triclinic Ag2OF3 (P-1)
functional: hybrid DFT (HSE06)
calculated minimum vertical gap between the valence and conduction bands: 1.84 eV

NaMgAl(SO4)3 (R3c)
functional: hybrid DFT (HSE06)
calculated minimum vertical gap between the valence and conduction bands: 7.47 eV
calculated SOC-corrected band gap: 7.47 eV

triclinic Hg2Co3O8 (P-1)
functional: hybrid DFT (HSE06)
calculated minimum vertical gap between the valence and conduction bands: 2.13 eV
calculated SOC-corrected band gap: 1.89 eV

rhombohedral Ba3Lu4O9 (R3)
functional: GW (G0W0 from r²SCAN)
calculated minimum vertical gap between the valence and conduction bands: 5.47 eV
Z(VBM): 0.77
QP weight at the CBM: 0.84
calculated SOC-corrected band gap: 5.29 eV
calculated minimum direct band gap with spin-orbit coupling: 5.29 eV
measured: band gap 5.64 eV (powder, diffuse reflectance)

rhombohedral RbBe2VF8 (R-3)
functional: hybrid DFT (HSE06)
calculated minimum vertical gap between the valence and conduction bands: 3.82 eV

monoclinic TlSbH2F8 (C2/m)
functional: hybrid DFT (HSE06)
calculated minimum vertical gap between the valence and conduction bands: 6.00 eV
calculated SOC-corrected band gap: 5.52 eV
calculated minimum direct band gap with spin-orbit coupling: 5.97 eV

monoclinic RbLiZrS3 (P21/m)
functional: hybrid DFT (HSE06)
calculated minimum vertical gap between the valence and conduction bands: 2.45 eV
calculated SOC-corrected band gap: 2.42 eV

orthorhombic CaCrSi2O6 (Pbca)
functional: r²SCAN+U
calculated minimum vertical gap between the valence and conduction bands: 2.60 eV

orthorhombic NH4I3 (Pnma)
functional: hybrid DFT (HSE06)
calculated minimum vertical gap between the valence and conduction bands: 2.65 eV
calculated SOC-corrected band gap: 2.37 eV
calculated minimum direct band gap with spin-orbit coupling: 2.39 eV

monoclinic LiTbP4O12 (C2/c)
functional: hybrid DFT (HSE06)
remark: 4f levels left out
calculated minimum vertical gap between the valence and conduction bands: 8.13 eV

triclinic C5H7N3O2 (P-1)
functional: hybrid DFT (HSE06)
calculated minimum vertical gap between the valence and conduction bands: 5.31 eV
calculated SOC-corrected band gap: 5.17 eV

trigonal TmAcNpO6 (P-31c)
functional: DFT (r2SCAN)
remark: 4f levels left out
calculated minimum vertical gap between the valence and conduction bands: 2.20 eV
calculated SOC-corrected band gap: 1.86 eV

monoclinic Ca2MoF8 (C2/m)
functional: hybrid DFT (HSE06)
calculated minimum vertical gap between the valence and conduction bands: 3.21 eV

monoclinic AuSbSe (C2/c)
functional: r²SCAN+rVV10
calculated minimum vertical gap between the valence and conduction bands: 0.58 eV
calculated SOC-corrected band gap: 0.19 eV

Pb3ZrF10 (Cmcm)
functional: hybrid DFT (HSE06)
calculated minimum vertical gap between the valence and conduction bands: 6.26 eV
calculated SOC-corrected band gap: 5.73 eV
calculated minimum direct band gap with spin-orbit coupling: 5.84 eV

MgGaAlSe4 (I-4)
functional: hybrid DFT (HSE06)
calculated minimum vertical gap between the valence and conduction bands: 3.27 eV
calculated SOC-corrected band gap: 3.13 eV
calculated minimum direct band gap with spin-orbit coupling: 3.13 eV

trigonal RbLiPtCl6 (P312)
functional: hybrid DFT (HSE06)
calculated minimum vertical gap between the valence and conduction bands: 3.51 eV
calculated SOC-corrected band gap: 3.40 eV
calculated minimum direct band gap with spin-orbit coupling: 3.40 eV

monoclinic ZnIn2SeS3 (P2/m)
functional: hybrid DFT (HSE06)
calculated minimum vertical gap between the valence and conduction bands: 2.17 eV
calculated SOC-corrected band gap: 2.11 eV

alpha-CsPbI3 (Pm-3m)
functional: hybrid DFT (HSE06)
calculated minimum vertical gap between the valence and conduction bands: 1.76 eV
calculated SOC-corrected band gap: 0.40 eV
calculated minimum direct band gap with spin-orbit coupling: 0.40 eV

rhombohedral LaAsO3 (R-3m)
functional: hybrid DFT (HSE06)
calculated minimum vertical gap between the valence and conduction bands: 5.38 eV
calculated SOC-corrected band gap: 5.28 eV

GeNTe (C2/m)
functional: hybrid DFT (HSE06)
calculated minimum vertical gap between the valence and conduction bands: 0.83 eV
calculated SOC-corrected band gap: 0.70 eV
calculated minimum direct band gap with spin-orbit coupling: 0.77 eV

triclinic BaTa2F12 (P1)
functional: DFT (r2SCAN)
calculated minimum vertical gap between the valence and conduction bands: 6.42 eV
calculated SOC-corrected band gap: 6.31 eV

NaYO2 (R-3m)
functional: DFT (r2SCAN)
calculated minimum vertical gap between the valence and conduction bands: 5.17 eV

PmDyO2Se (P21/m)
functional: hybrid DFT (HSE06)
remark: 4f levels left out
calculated minimum vertical gap between the valence and conduction bands: 3.77 eV

Sm(NH2SO3)3·H2O (P-1)
functional: hybrid DFT (HSE06)
remark: 4f levels left out
calculated minimum vertical gap between the valence and conduction bands: 7.09 eV

monoclinic PdSe2O5 (C2/c)
functional: GW (G0W0 from r²SCAN)
calculated minimum vertical gap between the valence and conduction bands: 2.97 eV
Z(VBM): 0.73
QP weight at the CBM: 0.75
calculated SOC-corrected band gap: 2.95 eV
calculated minimum direct band gap with spin-orbit coupling: 2.95 eV

triclinic AsN2H6 (P-1)
functional: hybrid DFT (HSE06)
calculated minimum vertical gap between the valence and conduction bands: 0.61 eV
calculated SOC-corrected band gap: 0.60 eV

rhombohedral Mn2Fe3W(PO4)6 (R3)
functional: hybrid DFT (HSE06)
calculated minimum vertical gap between the valence and conduction bands: 2.02 eV

rhombohedral RbCu2PuBr6 (R-3)
functional: hybrid DFT (HSE06)
calculated minimum vertical gap between the valence and conduction bands: 2.89 eV

orthorhombic AcBO3 (Pnma)
functional: DFT (r2SCAN)
calculated minimum vertical gap between the valence and conduction bands: 5.64 eV
calculated SOC-corrected band gap: 5.63 eV

trigonal BaAg2MgV2O8 (P-3)
functional: hybrid DFT (HSE06)
calculated minimum vertical gap between the valence and conduction bands: 4.54 eV
calculated SOC-corrected band gap: 4.38 eV

tetragonal TlAg2CuF8 (I-4)
functional: hybrid DFT (HSE06)
calculated minimum vertical gap between the valence and conduction bands: 1.16 eV
calculated SOC-corrected band gap: 1.06 eV